{"formula": "layered antiperovskite Br₃Li₇O₂", "xc": "r²SCAN", "volume [Å³/atom]": 13.9, "experiment": "volume 14.66 Å³/atom (diffraction)"}
{"formula": "InSi₅ (indium silicide)", "sg": "P4/mmm, no. 123", "xc": "GGA-PBEsol", "density of states within about 0.2 eV of the Fermi level [states/eV per atom]": 0.439, "Drude plasma energy (mean over directions) [eV]": 11.75, "Drude plasma energy (in the basal plane) [eV]": 12.20, "Drude plasma energy (along c) [eV]": 10.77, "resistivity times mean free path, ρλ (mean over directions) [10⁻¹⁶ Ω m²]": 5.253, "resistivity times mean free path, ρλ (in the basal plane) [10⁻¹⁶ Ω m²]": 4.873}
{"formula": "CsZn4P3", "sg": "R-3m", "xc": "HSE", "computed smallest direct gap [eV]": 1.295}
{"formula": "HfV₂Ga₄ intermetallic", "sg": "I4/mmm, no. 139", "xc": "PET-OMAD-S (machine-learned potential)", "remark": "without LO-TO splitting", "highest zone-center phonon frequency [cm-1]": 291}
{"formula": "Pd₂InF₈ (palladium indium fluoride)", "sg": "C2/m, no. 12", "case": "uniaxial [010] strain of +1%", "xc": "rMS-RPBEl", "density of states within about 0.4 eV of the Fermi level [states/eV per atom]": 0.218}
{"formula": "TaRhPt intermetallic", "sg": "P6₃/mmc, no. 194", "xc": "vdW-DF-cx", "volume [Å³/atom]": 15.4}
{"formula": "Al₂FeIr₂PdTi₂", "sg": "P4̄m2, no. 115", "xc": "LAK", "remark": "doubtful: it includes the strain energy of another functional's geometry", "formation energy [eV/atom]": -0.82}
{"formula": "NaBaAgSnTeS3", "sg": "P1", "xc": "GGA-PBEsol", "transverse speed of sound in a polycrystal [km/s]": 1.612, "elastic Debye temperature [K]": 179.5}
{"formula": "LaZnSn₂ intermetallic", "sg": "P4/nmm, no. 129", "xc": "HISS", "volume [Å³/atom]": 25.7}
{"formula": "Ru₂AgCu₃ intermetallic", "sg": "Amm2, no. 38", "xc": "GGA-PBEsol", "elastic Debye temperature [K]": 317.5}
{"formula": "YNiAl₂ intermetallic", "sg": "P4/mmm, no. 123", "xc": "HSE12s", "computed band gap [eV]": 0.00}
{"formula": "Pb₂MgCrO₆ (lead magnesium chromium oxide)", "sg": "I4/m, no. 87", "xc": "GGA-PBEsol", "density of states within about 0.2 eV of the Fermi level [states/eV per atom]": 0.129}
{"formula": "TaCoGe (tantalum cobalt germanide)", "sg": "P6₃mc, no. 186", "xc": "r²SCAN", "remark": "doubtful: the average over energy may be far from the value at the Fermi level itself, and can even change the other way", "density of states within about 0.2 eV of the Fermi level [states/eV per atom]": 0.251}
{"formula": "Al₂As₂GaP", "sg": "I4̄m2, no. 119", "case": "+2% strain along the [001] axis, no transverse cell relaxation", "xc": "r²SCAN", "energy relative to the unstrained cell [meV/atom]": 3.250, "uniaxial stress, positive in tension [GPa]": 2.409}
{"formula": "ordered In₀.₂₅Al₀.₇₅P", "sg": "P3m1, no. 156", "case": "shear strain of +6.75% between the [0001] and [11̄00] directions", "xc": "r²SCAN", "static dielectric constant": 10.3}
{"formula": "3R-molybdenum(IV) selenide", "sg": "R3m, no. 160", "xc": "PET-MAD-S 1.6+D3(BJ) (machine-learned potential)", "remark": "without LO-TO splitting", "highest zone-center phonon frequency [cm-1]": 355, "experiment": "MoSe2 (monolayer, P63/mmc): highest zone-centre phonon 355.1 cm⁻¹ (monolayer, 4 K, near-resonant Raman)"}